## Ag2Ca3Cl8 [C2/m]
a calculation of Ce³⁺'s light (PBEsol ΔSCF and a learned potential's force constants) results
spectral width of each of the two Ce³⁺ luminescence bands at room temperature: 192 meV

## AlYO3 perovskite
a calculation of Ce³⁺'s light (PBEsol ΔSCF and a learned potential's force constants) results
spectral width of each of the two Ce³⁺ luminescence bands at room temperature: 310 meV